Computed values

Compound, Space group, Method, Volume [Å³ per atom], expt.
PdRuSbTe3, "P2_1, no. 4", r2SCAN+rVV10, 23.0, -
Ti3WAl2Si6, Cm, r2SCAN, 14.3, -
KRhSb, "P4/nmm, no. 129", r2SCAN, 31.9, -
Na4Li3Ba8AgTe8F8, P-42m, r2SCAN+rVV10, 25.7, -
Mg9Hg8Br18, "P-31m, no. 162", r2SCAN, 29.5, -
Ra2MgH2O2, I4/mmm, HSE06, 17.8, -
Sr2Gd5Sb3Te4, I4/mmm, r2SCAN, 32.3, -
Ba3SrGa2Sb2O12, "R3m, no. 160", r2SCAN, 13.7, -
Na2SiO3, "Cmc2_1, no. 36", HSE06, 12.9, volume = 12.58 Å³/atom (diffraction)
GdCuO3, "R-3c, no. 167", r2SCAN, 10.8, -
Mg7Zn8AlOF31, "Cm, no. 8", r2SCAN+rVV10, 11.0, -
Tl2Ga2Se3S, Aea2, r2SCAN, 26.7, -